K3Lu3Se4S2 [C2/m] / HSE06 hybrid DFT / mean interatomic distance between selenium and its 3 nearest neighbouring atoms 2.841 angstrom / mean interatomic distance between sulfur and its 3 nearest neighbouring atoms 2.716 angstrom
BeO [F-43m], at 4 GPa / PET-OMat-S+D3(BJ) (machine-learned potential) / directionally averaged lattice thermal conductivity κL at 300 K 353.7 W m-1 K-1 / average lattice thermal conductivity of the isotopically pure crystal at 300 K 361.1 W m-1 K-1 [measured: BeO (P63mc) at ambient pressure: thermal conductivity 370 W/(m K) (300 K)]
InSb [Cmcm], +3.6% biaxial strain in the (010) plane, other dimensions held / HSE06 hybrid DFT / DOS within ~0.4 eV of EF 0.355 states/eV per atom / strain energy per atom 17.36 meV per atom / mean biaxial stress (tension positive) 2.532 GPa
CsK2AsO4 [I-42m] / MACE-MPA-0 (machine-learned potential) / bulk modulus K 31 GPa
BeZnTe2 [P-4m2] / PBE0 / computed lowest direct band-gap energy E_dir 3.501 eV
Ta2Nb3HfC6 [P3m1] / r2SCAN meta-GGA / density ρ 10.83 g/cm3 / average distance from each atom to its closest neighbor 2.242 angstrom / cell parameter a 3.182 angstrom / c-axis lattice parameter 15.59 angstrom / Hf-site bond length averaged over the 6 nearest neighbours 2.290 angstrom
K4Ca4Bi3As [I4mm] / HSE06 hybrid DFT / computed electronic band gap 1.51 eV
GaH3 [Immm], on the lattice of AlH3 / r2SCAN+D3(BJ) / average distance from each atom to its closest neighbor 1.726 angstrom
CaBaTi2O6 [Amm2] / r2SCAN meta-GGA / G_VRH 57.75 GPa / isotropic Young's modulus in the Voigt–Reuss–Hill (VRH) scheme 144.9 GPa / vt (polycrystal) 3.448 km s⁻¹ / Debye temperature ΘD from the average sound velocity 489.8 K
CaZn3O4 [R-3m] / GGA-PBEsol / bulk modulus K 163 GPa
NaBrF2 [P63/mmc] / r2SCAN meta-GGA / CBM effective mass 0.84 m0
Hf2Te3Se [Cm] / HSE06+D3(BJ) (remark: doubtful: it includes the strain energy of another functional's geometry) / E_form -1.10 eV/atom
CsRbNa2Ti2O6 [Amm2] / PBE0-1/3 / computed electronic band gap 6.82 eV
Y6InBiO2 [Fm-3m] / GGA-PBEsol / DOS within ~0.4 eV of EF 0.825 states/eV per atom / G_VRH 31.33 GPa / isotropic Young's modulus in the Voigt–Reuss–Hill (VRH) scheme 83.84 GPa / max. Γ phonon freq. (computed cell) 380.4 1/cm / formation energy referenced to the Pm-3m phases of Y3InO and Y3BiO 3.278 meV per atom / Poisson's ratio (Voigt–Reuss–Hill average) 0.338
In4AlP3As2 [R3m] / r2SCAN meta-GGA / computed lowest direct band-gap energy E_dir 0.832 eV
InGa3P2Sb2 [Pm], -3% uniaxial strain along [100] / r2SCAN+SOC / DOS within ~0.2 eV of EF 0.032 states/eV per atom / strain energy per atom 9.235 meV per atom / applied uniaxial stress (σ > 0 for tension) -3.914 GPa